Computed values

BaPb2N2 (P-3m1, no. 164), in the BaCd2N2 lattice
functional: DFT-HSE06
lowest optical-branch frequency at the BZ center (negative for an imaginary mode): 91.94 1/cm

Re5Ga (Cmmm, no. 65)
functional: DFT-PBEsol
remark: without LO-TO splitting
top zone-centre optical mode: 212 1/cm

fcc copper
functional: HSEsol
theoretical bandgap: 0.00 eV
measured: band gap 0 eV (a metal, no gap)

HfScAu8Zn2 (P-1, no. 2), at 4.5 GPa
functional: DFT-HSE06
theoretical bandgap: 0.00 eV

Hf3GeSn2 (P3m1, no. 156), in the Pb3GeSn2 lattice
functional: DFT-PBEsol
remark: doubtful: a control may not isolate what it is meant to, or may not be quite as described; without LO-TO splitting
top zone-centre optical mode: 199 1/cm

rhombohedral barium metatitanate, +2.25% [11-20] uniaxial strain
functional: DFT-r2SCAN
remark: without LO-TO splitting
top zone-centre optical mode: 550 1/cm
measured: unstrained BaTiO3 (R3m): highest zone-centre phonon 522 cm⁻¹ (single crystal, Raman scattering)

Co4Al3Ge (P4/mmm), -3% biaxial strain in the (001) plane, other dimensions held
functional: DFT (LDA)
density of electronic states g(E) within roughly 0.2 eV on either side of the Fermi level: 0.607 states/eV per atom
spin polarization near E_F: 2.90 %
largest single-site spin moment (m_max): 0.342 μB

CrB-type YGe (Cmcm, no. 63)
functional: DFT-HSE06
volume per atom: 22.6 Å³/atom

Ca2Co4B4ON (Cmmm), +1.2% uniaxial strain along [100]
functional: r2SCAN+rVV10
volume per atom: 10.2 Å³/atom

BiSbSTeSe (Cm), +2% biaxial strain in the (100) plane
functional: r2SCAN+D3(BJ)
remark: without LO-TO splitting
top zone-centre optical mode: 224 1/cm

2H-copper aluminum dioxide, under biaxial strain of -3.6% in the (11-20) plane, other dimensions fixed
functional: DFT-r2SCAN
⟨d_NN⟩: 1.805 Å
minimum first-shell coordination distance d_min of O: 1.793 Å
longest O bond length in the first coordination shell: 1.872 Å

rutile SnO2 (P42/mnm), +0.75% biaxial strain in the (100) plane
functional: ωB97X
theoretical direct gap E_g,dir: 7.723 eV
measured: unstrained SnO2 (rutile, P42/mnm): band gap 3.6 eV (single crystal)

FePdNi (I4mm, no. 107)
functional: MACE-MPA-0 (machine-learned potential)
ΔH_f: -0.04 eV atom⁻¹

Y2GaAlN4 (P3m1)
functional: DFT-PBEsol
volume per atom: 14.3 Å³/atom

NiNb (P21/m, no. 11)
functional: DFT-r2SCAN
density of electronic states g(E) within roughly 0.2 eV on either side of the Fermi level: 1.038 states/eV per atom
avg. Fermi velocity v_F: 3.058 10⁵ m/s
Voigt–Reuss–Hill shear modulus: 66.84 GPa
modulus of elasticity (Hill average): 180.7 GPa
Hill-averaged Poisson ratio: 0.352
aggregate compressional wave velocity V_P: 5.720 km/s
measured: NiNb (amorphous): Young's modulus 132 GPa (298 K)

HfMoS3Te (P3m1, no. 156)
functional: PBEsol+DMFT
maximum long-time d-shell magnetic moment in the paramagnetic phase: 0.067 μB
highest instantaneous on-site magnetic moment of the d electrons: 1.781 μB
mass enhancement m*/m: 1.020

Ge3S2Se (P4/mmm, no. 123)
functional: r2SCAN-L
remark: doubtful: it includes the strain energy of another functional's geometry
ΔH_f: -0.16 eV atom⁻¹

NaCl-type strontium monoxide, -2.4% strain along the [111] axis, no transverse cell relaxation
functional: r2SCAN+D4
static dielectric constant ε_0: 15.6
measured: unstrained SrO (Fm-3m): static permittivity 13

CsLiHgSe2 (I-4m2, no. 119)
functional: DFT-PBEsol
incompressibility: 25 GPa

RbAu2PTe4 (I222, no. 23)
functional: HISS+SOC
remark: without LO-TO splitting
top zone-centre optical mode: 385 1/cm

Fr3CsPt2H4 (Amm2, no. 38)
functional: DFT-PBEsol
conduction-band effective mass: 0.38 m0

TaW3Nb2 (Cmm2, no. 35), in the TaW3Mo2 lattice
functional: DFT-PBEsol
theoretical bandgap: 0.00 eV

Sc2O3 (R-3), on the lattice of In2O3
functional: DFT-PBEsol
remark: without LO-TO splitting
top zone-centre optical mode: 556 1/cm
measured: unstrained Sc2O3 (Ia-3): highest zone-centre phonon 669 cm⁻¹ (powder, Raman)

Sc2WB6 (P6/mmm, no. 191)
functional: PET-OMAD-S (machine-learned potential)
Voigt–Reuss–Hill shear modulus: 210.7 GPa
modulus of elasticity (Hill average): 480.3 GPa
c11: 556.7 GPa
c12: 31.92 GPa
c13: 125.0 GPa
c33: 342.3 GPa